{"formula": "calcium metavanadate (CaV2O6)", "sg": "C2/m, #12", "observed": "formation enthalpy = -2329 kJ/mol (298 K, Kubaschewski's thermochemical tables)", "xc": "r²SCAN+rVV10", "ΔEf [eV/atom]": -2.8}
{"formula": "AgTe", "sg": "Pnma", "observed": "volume = 25.74 Å³/atom (diffraction)", "xc": "SCAN", "remark": "it relaxed far from the starting structure", "volume [Å3/atom]": 26}
{"formula": "Na2Ti2Sb2O", "sg": "I4/mmm", "observed": "a = 4.144, c = 16.561 Å", "xc": "optB86b-vdW", "cell parameter a [angstrom]": 4.117, "unit cell dimension c [angstrom]": 16.633}
{"formula": "tetragonal spinel zinc manganite", "observed": "formation enthalpy = -1337 kJ/mol, or -1.9796 eV/atom (hetaerolite, 298.15 K)", "xc": "rev-vdW-DF2", "ΔEf [eV/atom]": -1.8}
{"formula": "cotunnite-type CaH2", "sg": "Pnma", "observed": "a = 5.945, b = 3.592, c = 6.805 Å (powder X-ray diffraction, on the paper's own axes)", "xc": "vdW-DF2", "cell parameter a [angstrom]": 5.973, "length of lattice vector b [angstrom]": 3.585, "unit cell dimension c [angstrom]": 6.847}
{"formula": "bismuth zinc oxyborate (Bi2ZnB2O7)", "sg": "Pba2, #32", "case": "using the r²SCAN-relaxed structure", "observed": "Bi2ZnB2O7 (phase not stated): band gap = 3.03 eV", "xc": "PBE0", "computed electronic band gap [eV]": 4.4}
{"formula": "trippkeite (copper(II) metaarsenite)", "xc": "vdW-DF3-opt2", "polycrystalline shear modulus G [GPa]": 11.9, "aggregate Young's modulus [GPa]": 32.1, "polycrystalline Poisson's ratio ν": 0.343, "C11 [GPa]": 33.8, "C12 [GPa]": 29.2, "C13 [GPa]": 18.6}
{"formula": "tetragonal thallium indium diselenide", "observed": "a = 8.084, c = 6.844 Å (TlSe type, 298 K, X-ray powder diffraction)", "xc": "PBEsol", "cell parameter a [angstrom]": 7.985, "unit cell dimension c [angstrom]": 6.814}
{"formula": "chalcopyrite CdGeP2", "sg": "I-42d", "case": "on the r2SCAN structure", "observed": "band gap = 1.8 eV (0 K)", "xc": "DD-RSH-CAM with spin-orbit coupling", "computed minimum direct band gap [eV]": 1.70}
{"formula": "NaCl-type lithium hydride", "observed": "a = 4.08 Å (NaCl type, 298 K)", "xc": "r²SCAN+rVV10", "cell parameter a [angstrom]": 3.998}
{"formula": "spinel MnO4V2", "observed": "saturation moment per atom = 0.3 μB (spinel, 4.2 K)", "xc": "vdW-DF2", "total magnetic moment per atom [Bohr magnetons per atom]": 0.1}
{"formula": "tetragonal calcium tungsten oxide", "case": "using the r²SCAN-relaxed structure", "xc": "GLLB-SC", "computed electronic band gap [eV]": 6.5}
{"formula": "hcp dysprosium", "observed": "volume = 31.52 Å³/atom (diffraction)", "xc": "rev-vdW-DF2", "volume [Å3/atom]": 31}
{"formula": "Cl7Nb3Se5", "sg": "P21/m, #11", "observed": "band gap = 1.49 eV (monoclinic, 300 K)", "xc": "HSE06+D3", "computed electronic band gap [eV]": 2.0}
{"formula": "zinc-blende ZnS", "sg": "F-43m, #216", "observed": "highest zone-centre phonon = 277 cm⁻¹ (Raman scattering at room temperature)", "xc": "RPBE", "remark": "without LO-TO splitting", "top zone-centre optical mode [1/cm]": 246}
{"formula": "Re2Al", "sg": "I4/mmm", "xc": "revTPSS", "volume [Å3/atom]": 14}
{"formula": "α-anhydrous borax", "sg": "P-1, #2", "xc": "rVV10", "computed electronic band gap [eV]": 4.3}
{"formula": "filled skutterudite Fe4P12Pr", "observed": "volume = 14.03 Å³/atom (diffraction)", "xc": "LAK", "volume [Å3/atom]": 14}
{"formula": "H-phase CSTi2", "observed": "longitudinal speed of sound = 8180 m/s (polycrystal), transverse speed of sound = 5248 m/s, or 5.248 km/s (polycrystal), Debye temperature = 745 K (hexagonal 211 MAX phase, ceramic, 300 K, from elastic constants, ultrasonic time-of-flight)", "xc": "vdW-DF-cx", "speed of sound for longitudinal waves [km s⁻¹]": 8.98, "speed of sound (shear) [km s⁻¹]": 5.48, "θD [K]": 781}
{"formula": "rhodium silicide (RhSi)", "sg": "P21/c, #14", "observed": "RhSi (P213): formation enthalpy = -122.17 kJ/mol", "xc": "HSEsol", "ΔEf [eV/atom]": -1.1}
{"formula": "perovskite barium tin oxide", "observed": "a = 4.119 Å (cubic perovskite)", "xc": "r²SCAN0", "cell parameter a [angstrom]": 4.101}
{"formula": "K2NiF4-type strontium orthotitanate", "observed": "formation enthalpy = -2287.4 kJ/mol, or -3.3868 eV/atom (298 K)", "xc": "optB86b-vdW", "ΔEf [eV/atom]": -3.3}
{"formula": "BaCuDy2O5", "sg": "Pnma, #62", "xc": "LDA", "remark": "4f moments left out", "spin magnetic moment μS on the copper atom [μB]": 0.51}
{"formula": "rock-salt strontium selenide", "sg": "Fm-3m, #225", "observed": "volume = 30.23 Å³/atom (diffraction)", "xc": "r²SCAN-L", "volume [Å3/atom]": 31}